Computed values

- MnP (manganese phosphide) (P2₁3): GGA-PBE calculated VBM–CBM gap 0.4 eV; vs measured: MnP (Pnma): band gap 0 eV (a metal, no gap)
- Gd₂Pd₅S₈ (P4̄m2): r²SCAN calculated VBM–CBM gap 0.6 eV
- LaB6 (Pm-3m): GGA-PBE bulk elastic modulus 175 GPa; vs measured: bulk modulus 173 GPa (CaB6 type)
- Ba₂BiInSe₅ (Cmc2₁): r²SCAN net magnetization 0.0 μB per atom